At the r²SCAN+SOC level, Al5 Nb1 Ti6 (space group Cmmm) shows a density of states N(E) averaged over approximately E$_{F}$ ± 0.4 eV of 0.778 states/eV per atom. According to BEEF-vdW, Cd1 Sc6 Si1 Zn4 (space group Cmmm) has a density of states N(E) averaged over approximately E$_{F}$ ± 0.4 eV of 0.765 states/eV per atom. According to DFT (r2SCAN), B1 Mn3 (space group Pnma) (on the lattice of Mn3C) has a density of states N(E) averaged over approximately E$_{F}$ ± 0.4 eV of 1.031 states/eV per atom. According to MGGAC, Be4 Pb3 S3 Te4 (space group R3m) has a density of states N(E) averaged over approximately E$_{F}$ ± 0.4 eV of 0.169 states/eV per atom. At the DFT (r2SCAN) level, C6 Np1 (space group P4/mmm) (remark: not the ground state) shows a density of states N(E) averaged over approximately E$_{F}$ ± 0.4 eV of 0.364 states/eV per atom and a largest atomic spin magnetic moment of 3.766 μ_B. At the AM05 level, B5 In1 P1 Sb5 (space group P3m1) shows a density of states N(E) averaged over approximately E$_{F}$ ± 0.4 eV of 0.219 states/eV per atom. At the PBEsol+D3 level, triclinic C₁₂H₈Br₂AuN₄ (space group P1̄, no. 2) (at 2.5 GPa) (remark: doubtful: the average over energy may be far from the value at the Fermi level itself, and can even change the other way) shows a density of states N(E) averaged over approximately E$_{F}$ ± 0.4 eV of 0.104 states/eV per atom. According to hybrid DFT (HSE06), C8 Si5 Sn3 (space group P3m1) (at 1 GPa) has a density of states N(E) averaged over approximately E$_{F}$ ± 0.4 eV of 0.134 states/eV per atom. At the PBEsol+SOC level, As1 Ca1 Cu4 Sb1 (space group Cmmm) (at 6 GPa) shows a density of states N(E) averaged over approximately E$_{F}$ ± 0.4 eV of 0.243 states/eV per atom. According to DFT (PBEsol), Fe3CoPtNi7 (space group Pmmm) (+0.5% biaxial strain in the (001) plane) has a density of states N(E) averaged over approximately E$_{F}$ ± 0.4 eV of 0.852 states/eV per atom, a DOS spin polarization near E$_{F}$ of -55.38 %, a largest atomic spin magnetic moment of 2.895 μ_B, a strain energy of 0.476 meV atom⁻¹ and a mean in-plane stress (negative in compression) of 1.350 GPa. At the DFT (r2SCAN) level, Co1 Cu1 Ru1 Ti3 (space group I4/mmm) (+1.5% biaxial strain in the (001) plane, other dimensions held) shows a density of states N(E) averaged over approximately E$_{F}$ ± 0.4 eV of 0.764 states/eV per atom, a DOS spin polarization near E$_{F}$ of 19.97 %, a largest atomic spin magnetic moment of 1.501 μ_B, a strain energy of 6.676 meV atom⁻¹ and a mean in-plane stress (negative in compression) of 5.181 GPa. At the DFT (r2SCAN) level, Ag8In2Sb (space group C2/m) shows a density of states N(E) averaged over approximately E$_{F}$ ± 0.4 eV of 0.274 states/eV per atom. At the vdW-DF level, Ag1 Au5 Hf4 Pd2 (space group I4mm) (I4mm order with 10% unlike pairs) shows a density of states N(E) averaged over approximately E$_{F}$ ± 0.4 eV of 0.368 states/eV per atom. At the DFT (r2SCAN) level, Cd1 Hf1 Mg1 Zn1 (space group Pmmm) shows a density of states N(E) averaged over approximately E$_{F}$ ± 0.4 eV of 0.391 states/eV per atom. According to DFT (PBEsol), Fe2 In1 Ti1 (space group P4/mmm) (spins up-down-up-down) has a density of states N(E) averaged over approximately E$_{F}$ ± 0.4 eV of 1.113 states/eV per atom, a largest atomic spin magnetic moment of 0.535 μ_B and a ΔE vs. the FM-start solution of 7.993 meV per Fe atom. According to DFT-LDA, C8 Mo1 Si4 Ti3 (space group R3m) (at 6 GPa) has a density of states N(E) averaged over approximately E$_{F}$ ± 0.4 eV of 0.233 states/eV per atom. According to DFT (PBEsol), NiSi (nickel monosilicide) (space group Pmmm) has a density of states N(E) averaged over approximately E$_{F}$ ± 0.4 eV of 0.405 states/eV per atom and an energy per atom referenced to the Pmmn atomic arrangement of 160.9 meV atom⁻¹. According to vdW-DF-cx, Mn2Pd4InSn (space group R-3m) (spins alternating (0001) planes) has a density of states N(E) averaged over approximately E$_{F}$ ± 0.4 eV of 0.459 states/eV per atom and a largest atomic spin magnetic moment of 4.070 μ_B. At the BEEF-vdW level, Co3 Ga2 Ge1 (space group Cmmm) (spins ferromagnetic) shows a density of states N(E) averaged over approximately E$_{F}$ ± 0.4 eV of 0.520 states/eV per atom, a DOS spin polarization near E$_{F}$ of 20.91 % and a largest atomic spin magnetic moment of 0.557 μ_B. At the hybrid DFT (HSE06) level, Al1 Cu21 Ir2 (space group P2/m) shows a density of states N(E) averaged over approximately E$_{F}$ ± 0.4 eV of 0.252 states/eV per atom. At the DFT (r2SCAN) level, Na1 O1 S2 V2 (space group P4/mmm) shows a density of states N(E) averaged over approximately E$_{F}$ ± 0.4 eV of 0.280 states/eV per atom and a largest atomic spin magnetic moment of 1.681 μ_B. At the DFT (PBEsol) level, H1 O2 Sr1 V1 (space group P4/mmm) shows a density of states N(E) averaged over approximately E$_{F}$ ± 0.4 eV of 0.435 states/eV per atom and a largest atomic spin magnetic moment of 0.855 μ_B. As measured, it has an ordered moment of 1.56 μB (for V). According to BEEF-vdW, Pd4Tl3 (space group R-3) has a density of states N(E) averaged over approximately E$_{F}$ ± 0.4 eV of 0.415 states/eV per atom. At the DFT-LDA level, Co1 Mo15 (space group Pm$\bar{3}$m) shows a density of states N(E) averaged over approximately E$_{F}$ ± 0.4 eV of 0.826 states/eV per atom, a DOS spin polarization near E$_{F}$ of -3.30 % and a largest atomic spin magnetic moment of 1.045 μ_B.